How well do first-principles methods describe C4H12N18O4Zn (P21/c)?

Volume. Calculations give 8.98 Å³/atom with r²SCAN+rVV10. In the lab it is 9.57 Å³/atom (293 K, diffraction).